crystal & space group & case & method & remark & calculated VBM–CBM gap [eV] & lab value \\
\hline
V2TiMoS8 & Pmm2 & - & rVV10 & - & 0.00 & - \\
C7H10O5 & P2_1 & at 6 GPa & LDA & - & 3.99 & - \\
SrMnNiAs2 & I-4m2 & - & PBEsol & - & 0.00 & - \\
Al3N2Sb & Immm & - & HSE06 & - & 0.00 & - \\
BaYMn4P4 & P4/mmm & - & PBEsol+SOC & - & 0.00 & - \\
BaAl2NbO6 & I-42m & at 4 GPa & revTPSS & - & 0.00 & - \\
Ta4VMn5 & P4/mmm & +2% biaxial strain in the (001) plane & PBEsol & - & 0.00 & - \\
Fe3CoMn2 & C2/m & +1.6% biaxial strain in the (001) plane & HSE06 & - & 0.00 & - \\
ordered Ti1.5Zr0.5BiP & P3m1 & - & HSE06 & - & 0.00 & - \\
CuCr5Se8 & F-43m & -2.4% biaxial strain in the (001) plane & HSE06 & - & 0.00 & - \\
NbCoSe2 & P-4m2 & +3.6% biaxial strain in the (001) plane, other dimensions held & HSE06 & - & 0.00 & - \\
In4GaN5 & I4/m & -0.8% uniaxial strain along [100] & HSE06 & - & 1.30 & Ga0.2In0.8N (alloy, P63mc): band gap 0.98 eV (film, 10 K, photoluminescence) \\
Mn2PdNiSb2 & R3m & +2% biaxial strain in the (0001) plane & LDA & - & 0.00 & - \\
Hf6VCrMn8 & I4/mmm & - & PBEsol & doubtful & 0.00 & - \\
Bi6O8Te & R-3 & - & HSE06 & - & 2.59 & - \\
Al4NPAs2 & P-4m2 & - & HSE12s & - & 1.40 & - \\